Calculated properties

We ran r²SCAN on BiSc3O6 in R-3 and found that its magnetic moment is 0.0 μB/atom.

When Ca6Co3RhO12 in R-3 is calculated with r2SCAN+U, the largest atomic moment is 2.48 μB and the magnetisation is 0.18 T.

We ran r2SCAN+rVV10 on trigonal Rb4Au6Se3S2 in No. 157 and found that its volume is 30 Å³/atom.

When orthorhombic La3Zn3Ga2 in No. 63 is calculated with r2SCAN+rVV10, the bulk modulus is 56 GPa.

We ran r2SCAN+rVV10 on triclinic RuMo2Te4 in No. 1 and found that its energy of the cheapest swap of two unlike atoms is -0.43 eV.

We ran DFT-LDA on AlB2-type ZrB2 in P6/mmm and found that its volume is 10 Å³/atom. When ZrB2 (P6/mmm) is measured, the volume is 10.18 Å³/atom (diffraction).

We ran HSE on trigonal Rb2Ca2Si2O7 in No. 162 and found that its computed least direct gap is 6.95 eV.

We ran r²SCAN on AgAlSi3O8 in P-1 and found that its density is 3.40 g/cm³, its energy above competing phases is 16 meV/atom and its cohesive energy is 6.07 eV/atom.

We ran r²SCAN on tetragonal La3SnO2 in No. 139 and found that its formation energy is -2.4 eV/atom.

When Rb3Ag3Bi2 in R-3m is calculated with r2SCAN+rVV10, the volume is 34 Å³/atom.

When a substitutional molybdenum impurity at the phosphorus site in orthorhombic MgP2 in No. 33 is calculated with r2SCAN, against HSE06's band edges, the defect's donor level, below the conduction-band bottom is 1.32 eV, the defect's acceptor level, above the valence-band top is 1.59 eV, the defect's deepest level, from the nearer band edge is 0.72 eV, the peak of the defect's emission is 1.37 eV and the defect's classical barrier to capture is 2.13 eV.

When the (151) face of orthorhombic CaGd2Ni2Sn7 in No. 65 is calculated with r²SCAN, the adsorption energy of whole H2 in r2SCAN is -0.21 eV.

We ran r²SCAN on rhombohedral calcium zirconium trioxide (CaZrO3) in No. 161 and found that its volume is 13 Å³/atom. Experimentally, CaZrO3 (Pm-3m) has a volume of 12.99 Å³/atom (diffraction).

We ran r²SCAN on monoclinic Sr2GaRuO6 in No. 12 and found that its formation energy is -2.3 eV/atom.

We ran the study of adsorption in BEEF-vdW (on RPBE's structures) on the (112) surface of SrAg2Si2 in I4/mmm and found that its spread of the adsorption energy of O over BEEF-vdW's ensemble is 0.27 eV, its spread of the adsorption energy of OOH over BEEF-vdW's ensemble is 0.44 eV and its spread of the adsorption energy of O less that of OOH over BEEF-vdW's ensemble is 0.27 eV.

When InAsTe3 in Pnma is calculated with r2SCAN+rVV10, the formation energy is -0.2 eV/atom.

We ran r2SCAN+rVV10 on monoclinic MnTiSe4 in No. 10 (remark: the magnetic order is undecided) and found that its magnetic moment is 0.5 μB/atom.

We ran r²SCAN on tetragonal Ca2BeSi2O7 in No. 113 and found that its shear modulus is 67 GPa and its Young's modulus is 168 GPa.

When zinc blende magnesium monosulfide is calculated with QSGW, the computed band gap is 6.3 eV.

When tetragonal BaLaSn in No. 139 is calculated with r2SCAN+rVV10, the volume is 40 Å³/atom.

We ran r²SCAN on ZnV2O4 in Fd-3m and found that its shear modulus is 71 GPa and its Young's modulus is 191 GPa.

When the (011) face of orthorhombic Sr2SnBi2 in No. 71 is calculated with r²SCAN, the work function is 3.7 eV.

When tetragonal Zr2TaGe2 in No. 127 is calculated with GGA-PBEsol, the mean surface energy of the equilibrium shape is 2.139 J/m², the share of the equilibrium shape on its main form of face is 43 %, the flatness of the equilibrium shape is 1.02, the elongation of the equilibrium shape is 1, the sphericity of the equilibrium shape is 0.96 and the formation energy of a 5 nm particle is -0.501 eV per atom.

We ran HSE06 with spin-orbit coupling where it matters, at 300 K on tetragonal Cu2AlBTe4 in No. 82 and found that its density-of-states mass of the holes in HSE06 is 0.45 mₑ.

When monoclinic Li5GeAs3 in No. 15 is calculated with r2SCAN+rVV10, the shear modulus is 27 GPa and the Young's modulus is 64 GPa.

When a sulfur interstitial in monoclinic ordered CdSnSb0.5As1.5 in No. 5 is calculated with the study of a defect (r2SCAN+rVV10, against HSE06's band edges), the defect's formation energy in mid-gap, under the growth that favours it is 2.07 eV and the interstitial's formation energy in mid-gap, from its element is 0.69 eV.

We ran r²SCAN on orthorhombic Sc4As3Se in No. 65 and found that its formation energy is -1.7 eV/atom.

When the (010) face of monoclinic Ba2Sb3 in No. 14 is calculated with r2SCAN+rVV10 (remark: perhaps lowered by a distortion), the surface energy is 0.6 J/m2.

We ran r²SCAN on orthorhombic La3Ni2Cu3 in No. 63 (species: Cl2 F2 O2) and found that its energy given off on taking up Cl2 is 7.87 eV per molecule, its mass that the first step takes up as Cl2 is 2.7 %, its energy given off on taking up F2 is 11.87 eV per molecule, its mass that the first step takes up as F2 is 4.9 %, its energy given off on taking up O2 is 11.97 eV per molecule and its mass that the first step takes up as O2 is 2.1 %.

When gamma-silver monoiodide is calculated with r2SCAN+rVV10, the binding energy of a hydrogen-like donor is 72.8 meV, the orbital radius of a hydrogen-like donor is 15.7 Å and the static permittivity that screens a point charge is 6.4.

We ran r²SCAN on the (21-30) face of hexagonal SrPd3Zn2 in No. 191 and found that its surface energy is 1.2 J/m2.

When hexagonal strontium manganese trioxide in No. 194 is calculated with r2SCAN+U+rVV10, the elongation of the equilibrium shape is 1.24, the flatness of the equilibrium shape is 1, the share of the equilibrium shape on its main form of face is 38 %, the mean surface energy of the equilibrium shape is 1.42 J/m², the formation energy of a 5 nm particle is -2.439 eV per atom and the sphericity of the equilibrium shape is 0.94.